Simulation summary

| compound | symmetry | case | expt. | functional | remark | result |
|---|---|---|---|---|---|---|
| maricite NaMnPO4 | Pnma | -1.5% biaxial strain in the (100) plane, other dimensions held | - | r2SCAN+rVV10 | not the ground state | net spin moment 0.71 μB/atom |
| TiMoN | #109 | +2.4% uniaxial strain along [100] | - | PET-MAD-S 1.6 (machine-learned potential) | - | mean atomic volume 12.2 Å³/atom |
| defect chalcopyrite zinc thiogallate | #82 | - | - | PET-OMat-S (machine-learned potential) | - | E_f -0.74 eV/atom |
| BaTi2O5 (barium dititanate) | #12 | +3% biaxial strain in the (001) plane, other dimensions held | BaTi2O5 (C2): optical gap = 3.4 eV (roughly, at an unstated temperature, from the optical absorption edge, on a single crystal) | PBE | - | calculated band gap Eg 1.74 eV |